Formula & Space group & System & Theory & Result & lab value \\
\hline
La3FeO6 & Cmc21 & no spin & DFT-PBEsol & lattice parameter along the a axis 9.269 Å; unit-cell edge length b 11.62 Å; c-axis length 5.657 Å; crystal density 6.201 g/cm3; average nearest-neighbour interatomic distance 2.081 Å & - \\
chalcopyrite silver aluminum diselenide & - & -0.5% uniaxial strain along [001] & DFT-HSE06 & lattice parameter along the a axis 6.018 Å; c-axis length 10.92 Å; crystal density 4.919 g/cm3; average nearest-neighbour interatomic distance 2.465 Å; minimum first-shell distance around Se 2.396 Å; distance from Se to its farthest first-shell neighbor 2.674 Å & unstrained AgAlSe2 (chalcopyrite, I-42d): a = 5.968, c = 10.77 Å (298 K), density 5.07 g/cm³ (X-ray) \\
MnPd & P4/mmm & +0.75% uniaxial strain along [001] & DFT-PBEsol & lattice parameter along the a axis 2.774 Å; c-axis length 3.648 Å; crystal density 9.548 g/cm3; average nearest-neighbour interatomic distance 2.678 Å; minimum first-shell distance around Mn 2.678 Å; distance from Mn to its farthest first-shell neighbor 2.774 Å & unstrained MnPd (P4/mmm): a = 2.877, c = 3.585 Å (diffraction) \\
simple cubic barium bismuth oxide & - & at 3 GPa & DFT-PBEsol & lattice parameter along the a axis 4.328 Å; crystal density 8.074 g/cm3; volumetric change -2.433 % & BaBiO3 (orthorhombic) at ambient pressure: density 7.88 g/cm³ \\
CI$_{4}$ (tetraiodomethane) & I$\bar{4}$2m & - & r²SCAN+D3(BJ) & lattice parameter along the a axis 6.222 Å; c-axis length 9.645 Å; crystal density 4.621 g/cm3; average nearest-neighbour interatomic distance 2.171 Å & a = 6.42, c = 9.576 Å (298 K, neutron powder diffraction); CI4 (phase not stated): density 4.34 g/cm³ \\
ordered NiSi$_{0.5}$Ge$_{0.5}$ & Fm$\bar{3}$m & at 12 GPa & DFT-r2SCAN & lattice parameter along the a axis 5.624 Å; crystal density 8.146 g/cm3; average nearest-neighbour interatomic distance 2.435 Å & - \\
AsAuSr & P$\bar{6}$m2 & -2.4% biaxial strain in the (0001) plane & DFT-r2SCAN & lattice parameter along the a axis 4.345 Å; c-axis length 4.436 Å; crystal density 8.230 g/cm3; average nearest-neighbour interatomic distance 2.789 Å; minimum first-shell distance around Au 2.509 Å; distance from Au to its farthest first-shell neighbor 2.509 Å & - \\
NSbSe & P2$_{1}$/c & - & rev-vdW-DF2 & lattice parameter along the a axis 8.717 Å; unit-cell edge length b 4.703 Å; c-axis length 9.180 Å; crystal density 3.835 g/cm3; average nearest-neighbour interatomic distance 2.095 Å; β (conventional cell) 98.83 ° & - \\